We ran DFT-PBEsol on WAlO4 in #65 (-4.5% uniaxial strain along [001]) (remark: without LO-TO splitting) and found that its maximum zone-center phonon frequency (no LO-TO splitting) is 881 cm⁻¹.
When ErMnCo4 in #216 is calculated with DFT-PBEsol (remark: without LO-TO splitting), the maximum zone-center phonon frequency (no LO-TO splitting) is 348 cm⁻¹.
When Al2S3 in #12 is calculated with DFT-r2SCAN (remark: without LO-TO splitting), the maximum zone-center phonon frequency (no LO-TO splitting) is 498 cm⁻¹.
When ilmenite (TiFeO3) is calculated with MACE-MPA-0 (machine-learned potential) (remark: without LO-TO splitting), the maximum zone-center phonon frequency (no LO-TO splitting) is 656 cm⁻¹. In experiments on it, the highest zone-centre phonon is 681.7 cm⁻¹ (ilmenite, 300 K, Raman spectroscopy).
When CsTlO2 in #160 is calculated with DFT-r2SCAN (remark: without LO-TO splitting), the maximum zone-center phonon frequency (no LO-TO splitting) is 409 cm⁻¹.
When HgZn3SeTe3 in #38 is calculated with Stillinger-Weber (force field) (remark: without LO-TO splitting), the maximum zone-center phonon frequency (no LO-TO splitting) is 298 cm⁻¹.
When 10H-SiC in #156 (+0.5% uniaxial strain along [0001]) is calculated with DFT-PBEsol (remark: without LO-TO splitting), the maximum zone-center phonon frequency (no LO-TO splitting) is 934 cm⁻¹. Experiment gives unstrained SiC (3C (zinc blende), F-43m) a highest zone-centre phonon of 797.5 cm⁻¹ (292 K, FTIR reflectance).
When YPdHgGe2 in #119 is calculated with DFT-PBEsol (remark: without LO-TO splitting), the maximum zone-center phonon frequency (no LO-TO splitting) is 282 cm⁻¹.
We ran PET-OMAD-S (machine-learned potential) on SrAg2GaIn in Imm2 (remark: doubtful: it relaxed to a cell whose proportions differ from the given one's by over 8%; without LO-TO splitting) and found that its maximum zone-center phonon frequency (no LO-TO splitting) is 188 cm⁻¹.
We ran DFT-HSE06 on NaIrS2 in #164 (remark: without LO-TO splitting) and found that its maximum zone-center phonon frequency (no LO-TO splitting) is 350 cm⁻¹.
When InGa5P6 in #146 is calculated with DFT-PBEsol (remark: without LO-TO splitting), the maximum zone-center phonon frequency (no LO-TO splitting) is 379 cm⁻¹.
We ran MACE-MPA-0 (machine-learned potential) on Ta2Ti2GeSi in P4mm (remark: without LO-TO splitting) and found that its maximum zone-center phonon frequency (no LO-TO splitting) is 377 cm⁻¹.
We ran PET-MAD-S 1.6 (machine-learned potential) on WAl5 in #155 (+2.4% uniaxial strain along [1-100]) (remark: without LO-TO splitting) and found that its maximum zone-center phonon frequency (no LO-TO splitting) is 392 cm⁻¹.
We ran DFT-PBEsol on CdHg4Se3Te2 in #44 (+1.6% biaxial strain in the (001) plane, other dimensions held) (remark: without LO-TO splitting) and found that its maximum zone-center phonon frequency (no LO-TO splitting) is 157 cm⁻¹.
We ran DFT-r2SCAN on Rb2CdF2I2 in I4/mmm (remark: without LO-TO splitting) and found that its maximum zone-center phonon frequency (no LO-TO splitting) is 197 cm⁻¹.
We ran DFT-PBEsol on Pb3SSeTe in #156 (remark: without LO-TO splitting) and found that its maximum zone-center phonon frequency (no LO-TO splitting) is 189 cm⁻¹.
We ran DFT-PBEsol on Cr2CuRuNi2Ga2 in C222 (remark: not the ground state; without LO-TO splitting) and found that its maximum zone-center phonon frequency (no LO-TO splitting) is 285 cm⁻¹.
We ran DFT-PBEsol on In2Sc3N5 in #160 (on the lattice of Ga2Sc3N5) (remark: without LO-TO splitting) and found that its maximum zone-center phonon frequency (no LO-TO splitting) is 764 cm⁻¹.
When ZrPd2Au in #139 (at 10 GPa) is calculated with DFT-HSE06 (remark: without LO-TO splitting), the maximum zone-center phonon frequency (no LO-TO splitting) is 197 cm⁻¹.
When NaCuAl2Se4 in I-4 is calculated with LC-ωPBE (remark: without LO-TO splitting), the maximum zone-center phonon frequency (no LO-TO splitting) is 389 cm⁻¹.
When Sr4OSe3 in #123 is calculated with DFT-PBEsol (remark: without LO-TO splitting), the maximum zone-center phonon frequency (no LO-TO splitting) is 302 cm⁻¹.
When SrInN in P4/nmm is calculated with PET-MAD-S 1.6 (machine-learned potential) (remark: without LO-TO splitting), the maximum zone-center phonon frequency (no LO-TO splitting) is 617 cm⁻¹.
When NbMo2 in #69 is calculated with DFT (LDA) (remark: without LO-TO splitting), the maximum zone-center phonon frequency (no LO-TO splitting) is 241 cm⁻¹.
We ran DFT-r2SCAN on Zn2Sn2SeTe3 in R3m (remark: without LO-TO splitting) and found that its maximum zone-center phonon frequency (no LO-TO splitting) is 148 cm⁻¹.
We ran DFT-HSE06 on LiAg2Si in Fm-3m (remark: without LO-TO splitting) and found that its maximum zone-center phonon frequency (no LO-TO splitting) is 337 cm⁻¹.
We ran PET-OMat-S (machine-learned potential) on Al6As5Sb in P-4m2 (remark: without LO-TO splitting) and found that its maximum zone-center phonon frequency (no LO-TO splitting) is 377 cm⁻¹.
When PtBiTe in Pmn21 (+2.4% uniaxial strain along [001]) is calculated with DFT-r2SCAN (remark: without LO-TO splitting), the maximum zone-center phonon frequency (no LO-TO splitting) is 152 cm⁻¹.
When In3Ga2AlP6 in #156 is calculated with PET-MAD-S 1.6 (machine-learned potential) (remark: without LO-TO splitting), the maximum zone-center phonon frequency (no LO-TO splitting) is 442 cm⁻¹.
We ran DFT-r2SCAN on CoB2 in #194 (on the lattice of RuB2) (remark: without LO-TO splitting) and found that its maximum zone-center phonon frequency (no LO-TO splitting) is 613 cm⁻¹.
When CsNaO in #129 is calculated with DFT (LDA) (remark: doubtful: it relaxed to a cell whose proportions differ from the given one's by over 8%; without LO-TO splitting), the maximum zone-center phonon frequency (no LO-TO splitting) is 338 cm⁻¹.
When CaZn2Si2 in #139 is calculated with DFT-r2SCAN (remark: without LO-TO splitting), the maximum zone-center phonon frequency (no LO-TO splitting) is 460 cm⁻¹.
We ran DFT-r2SCAN on YTlSSe in #187 (remark: without LO-TO splitting) and found that its maximum zone-center phonon frequency (no LO-TO splitting) is 286 cm⁻¹.